Ba₂MoCuN in No. 123 by HSEsol (remark: doubtful; without LO-TO splitting) => highest optical phonon frequency at Γ 490 cm^-1
Li3AgBr3I in Cm by GGA-PBEsol => volume per atom 27.0 Å^3/atom
Ta3Al2Si4 in C2 by revTPSS (remark: doubtful: it includes the strain energy of another functional's geometry) => E_form -0.51 eV per atom
ordered Ba₀.₅Ca₀.₅As in No. 187 by SG4 => E_form -1.03 eV per atom
W₃TaRh₂ in No. 42 by r2SCAN meta-GGA => density 16.23 g cm⁻³, ⟨dNN⟩ 2.584 Å, lattice constant a 5.052 Å, b lattice parameter 8.685 Å, lattice parameter c 8.752 Å, average distance from the Ta site to its 5 nearest neighbors 2.659 Å
CsPtH2 in Cmcm, on the lattice of FrPtH2 by HSEsol (remark: without LO-TO splitting) => highest optical phonon frequency at Γ 1624 cm^-1
ThTeF2 in Pmmn, -2.4% uniaxial strain along [001] by GGA-PBEsol => frequency of the lowest Γ-point optical mode (negative values denote imaginary frequencies) 65.40 cm^-1
TaMo2N3 in R32 by PET-MAD-S 1.6 (machine-learned potential) => volume per atom 10.3 Å^3/atom
Sr₂ZnO₂Cl₂ in No. 139 by BLYP => frequency of the lowest Γ-point optical mode (negative values denote imaginary frequencies) 83.31 cm^-1
C₂Cl₄S₂ in No. 14, at 1.5 GPa by HSE06+D3(BJ) => theoretical electronic band gap 4.20 eV
MnGe in No. 191 by r²SCAN+rVV10 => near-Fermi-level density of states (DOS, window half-width ≈ 0.2 eV) 0.322 states/eV per atom, degree of spin polarisation around EF -30.24 %, maximum site-projected spin moment 2.455 Bohr magnetons [observed: MnGe (B20, P213): ordered moment 1.81 μB (for Mn, neutron powder diffraction)]
ZrRuZn in No. 189 by PET-OMat-S (machine-learned potential) => E_form -0.38 eV per atom
BaAu₃Ga₂ in No. 191 by MACE-MPA-0 (machine-learned potential) => VRH shear modulus G 18.48 GPa, Hill Young's modulus EH 50.68 GPa, elastic modulus C11 82.43 GPa, elastic modulus C12 45.35 GPa, elastic modulus C13 59.57 GPa, elastic modulus C33 112.8 GPa
B6P2AsSb3 in P3m1 by AM05 => E_form 0.17 eV per atom
ordered Mg₀.₅Hg₀.₅S in No. 156 by HSE06 hybrid DFT (remark: without LO-TO splitting) => highest optical phonon frequency at Γ 360 cm^-1
Cd₂OTe in No. 122 by r2SCAN meta-GGA (remark: doubtful: the gap is so narrow that the bands may be crossed or inverted) => theoretical electronic band gap 0.07 eV